Sn substituting for Nb (next to 3 C and 3 N) in Hf4Nb2CN5 (space group P3m1) (16.7% Sn) was studied in DFT (PBEsol), where its a-axis lattice constant equals 3.188 Å, its lattice parameter c equals 15.48 Å, its average distance from the dopant site to its 6 nearest neighbors equals 2.252 Å and its per-atom volume change ΔV/V_0 equals 1.068 %.
Nb replacing W (NbW) in Mo3W (space group No. 123) (+1.5% equibiaxial strain parallel to (001), Nb doping level 25%) was studied in DFT (PBEsol), where its a-axis lattice constant equals 3.181 Å, its lattice parameter c equals 6.239 Å, its average distance from the dopant site to its 8 nearest neighbors equals 2.751 Å and its per-atom volume change ΔV/V_0 equals 0.360 %.
BaSrTi2O6 (BST50) (space group No. 38) was studied in DFT (r2SCAN), where its a-axis lattice constant equals 3.945 Å, its b lattice parameter equals 7.899 Å and its lattice parameter c equals 7.993 Å.
Sb replacing Se (SbSe) (site 5 of 7) in SSe7Sn4 (space group No. 156) (substitution level 1/21) was studied in PBE+D3(BJ), where its a-axis lattice constant equals 3.856 Å, its lattice parameter c equals 23.28 Å, its average distance from the dopant site to its 3 nearest neighbors equals 2.951 Å and its per-atom volume change ΔV/V_0 equals -0.705 %.
S2SeSn2Te (space group No. 156) ((0001) biaxial strain ε_∥ = -0.75%, ordered-cell indexing) was studied in PBE+D3(BJ), where its a-axis lattice constant equals 3.764 Å and its lattice parameter c equals 12.25 Å.
Co2Si2Zr (space group No. 139) was studied in DFT (PBEsol), where its a-axis lattice constant equals 3.702 Å and its lattice parameter c equals 9.587 Å.
Within DFT (PBEsol), Sn replacing As (SnAs) (site 1 of 3) in As3Ga5Sb2 (space group No. 8) (substitution level 1/9) is found to have an a-axis lattice constant of 7.233 Å, a b lattice parameter of 4.179 Å, a lattice parameter c of 17.12 Å, an average distance from the dopant site to its 4 nearest neighbors of 2.598 Å and a per-atom volume change ΔV/V_0 of 1.252 %.
O replacing C (OC) (site 1 of 3) in Al2C2TiW3 (space group No. 164) (with 25% oxygen) was studied in DFT (PBEsol), where its a-axis lattice constant equals 2.917 Å, its lattice parameter c equals 28.06 Å, its average distance from the dopant site to its 6 nearest neighbors equals 2.189 Å and its per-atom volume change ΔV/V_0 equals -1.268 %.
As substituting for Te in a sheet of Sc4SSe3Te2 (1 in 4) was studied in DFT (PBE), where its a-axis lattice constant equals 3.809 Å, its b lattice parameter equals 6.771 Å, its z_max − z_min of the atomic positions equals 6.798 Å, its average distance from the dopant site to its 3 nearest neighbors equals 2.639 Å and its change in the in-plane area per atom equals -2.676 %.
C8MoSi7 (space group No. 160) was studied in DFT (PBE), where its a-axis lattice constant equals 3.101 Å and its lattice parameter c equals 62.25 Å.
Within DFT (PBE), O substituting for C in Ge7C (space group P-43m) (1 in 4) is found to have an a-axis lattice constant of 5.517 Å, an average distance from the dopant site to its 4 nearest neighbors of 2.341 Å and a per-atom volume change ΔV/V_0 of 1.656 %.
Within DFT (PBEsol), Zn replacing Hg (ZnHg) in BiCaHg (space group No. 216) (substitution level 1/8) is found to have an a-axis lattice constant of 7.116 Å, an average distance from the dopant site to its 8 nearest neighbors of 2.985 Å and a per-atom volume change ΔV/V_0 of -1.261 %.
Fe replacing Mo (FeMo) in MoS2Se2W (space group No. 156) (substitution level 1/4) was studied in PBE+D3(BJ), where its a-axis lattice constant equals 3.213 Å, its lattice parameter c equals 12.39 Å, its average distance from the dopant site to its 6 nearest neighbors equals 2.391 Å and its per-atom volume change ΔV/V_0 equals -0.400 %.
Within DFT (PBE), NiAs-type PtSb (space group No. 194) is found to have an a-axis lattice constant of 4.221 Å and a lattice parameter c of 5.548 Å. Measurements on it find a = 4.13 Å (NiAs type, X-ray diffraction).
Pt replacing Rh (PtRh) in Al4RhRu3 (space group No. 229) (substitution level 1/4) was studied in DFT (r2SCAN), where its a-axis lattice constant equals 5.965 Å, its average distance from the dopant site to its 8 nearest neighbors equals 2.616 Å and its per-atom volume change ΔV/V_0 equals 0.281 %.
Sc replacing Hf (ScHf) in AgHf2 (space group No. 139) (with 25% scandium) was studied in DFT (r2SCAN), where its a-axis lattice constant equals 3.185 Å, its lattice parameter c equals 12.10 Å, its average distance from the dopant site to its 12 nearest neighbors equals 3.083 Å and its per-atom volume change ΔV/V_0 equals 0.591 %.
Within DFT (PBE), Pb substituting for Ga in InGaZnO4 (space group R3m) (1 in 4) is found to have an a-axis lattice constant of 3.420 Å, a lattice parameter c of 26.52 Å, an average distance from the dopant site to its 5 nearest neighbors of 2.193 Å and a per-atom volume change ΔV/V_0 of 5.016 %.
Within DFT (PBE), Nb replacing vanadium (Nb_V) in C4Ti2VZr (space group No. 47) (substitution level 1/4) is found to have an a-axis lattice constant of 3.116 Å, a b lattice parameter of 4.426 Å, a lattice parameter c of 6.248 Å, an average distance from the dopant site to its 6 nearest neighbors of 2.197 Å and a per-atom volume change ΔV/V_0 of 1.484 %.
Au replacing Ni (AuNi) in Al2CoNi (space group No. 123) (with 12.5% gold) was studied in DFT (PBE), where its a-axis lattice constant equals 2.915 Å, its lattice parameter c equals 5.734 Å, its average distance from the dopant site to its 8 nearest neighbors equals 2.615 Å and its per-atom volume change ΔV/V_0 equals 2.397 %.
Within DFT (r2SCAN), CdSb-type zinc monoantimonide is found to have an a-axis lattice constant of 6.217 Å, a b lattice parameter of 7.735 Å and a lattice parameter c of 8.136 Å. In the lab, it shows a = 6.162 Å (orthorhombic ZnSb, single crystal, 9 K, single-crystal XRD, on the paper's own axes).
Within DFT (PBEsol), Mo substituting for Nb (site 2 of 2) in LaYNb2O8 (space group C2) (1 in 4) is found to have an a-axis lattice constant of 7.105 Å, a b lattice parameter of 11.15 Å, a lattice parameter c of 5.102 Å, an average distance from the dopant site to its 4 nearest neighbors of 1.868 Å and a per-atom volume change ΔV/V_0 of -0.195 %.
tetragonal perovskite BTO was studied in DFT (PBE), where its a-axis lattice constant equals 3.991 Å and its lattice parameter c equals 4.181 Å. Experimentally, it has a = 3.99 Å.
Within DFT (PBEsol), Ga substituting for Al in AlPO4 (space group I-4) (under -1% of biaxial strain in the (001) plane, 1 in 8) is found to have an a-axis lattice constant of 4.986 Å, a lattice parameter c of 7.433 Å, an average distance from the dopant site to its 4 nearest neighbors of 1.825 Å and a per-atom volume change ΔV/V_0 of -0.107 %.
Within DFT (PBEsol), Co replacing Ni (CoNi) (next to 4 Fe, 4 Ni and 4 Pd) in Fe2MnNi5Pd4 (space group No. 25) (with 10% cobalt) is found to have an a-axis lattice constant of 3.627 Å, a b lattice parameter of 3.660 Å, a lattice parameter c of 11.09 Å, an average distance from the dopant site to its 12 nearest neighbors of 2.559 Å and a per-atom volume change ΔV/V_0 of -0.079 %.